Calculated properties

InGa3Al2N6 (Cm, #8) (+1% axial strain in the [010] direction) was studied in GGA-PBE, where its cell volume per atom equals 12 Å³/atom.
Within PBE+D3(BJ), SiSSe (P3m1, #156) is found to have an E_f of -0.5 eV atom⁻¹.
InAlTe3 (P6_3/mmc, #194) was studied in GGA-PBE, where its modulus of rigidity (Hill average) equals 10.79 GPa, its polycrystalline Young's modulus (Hill) equals 29.81 GPa, its elastic constant C11 equals 52.80 GPa, its elastic constant C12 equals 45.98 GPa, its elastic constant C13 equals 23.60 GPa and its elastic constant C33 equals 87.04 GPa.
ordered Zn0.5Cd0.5Rh2O4 (F-43m, #216) was studied in GGA-PBE, where its computed band-gap energy equals 0.7 eV.
Within LDA, RuGe (Pm-3m) is found to have a mass density of 10.87 g/cm3, an avg. NN distance rNN of 2.583 Å, an a of 2.983 Å and an average of the 8 shortest interatomic distances from the Ge site of 2.583 Å.
Within GGA-PBE, Co4S5F3 (Imm2, #44) is found to have a density of states within about 0.4 eV of the Fermi energy of 0.642 states/eV per atom, a spin polarization ratio near the Fermi energy of 3.28 % and a largest single-site spin moment (m_max) of 1.418 μB.
Within SCAN, Ti3Co3Ge2Si (P-62m, #189) (remark: doubtful: it includes the strain energy of another functional's geometry) is found to have an E_f of -0.7 eV atom⁻¹.
ilmenite-type MgGeO3 (R-3) (at 1.5 GPa) was studied in GGA-PBE, where its computed band-gap energy equals 4.1 eV. Experimentally, MgGeO3 (Pbca) at ambient pressure has an optical gap of 5.68 eV (polycrystal, 295 K, diffuse reflectance).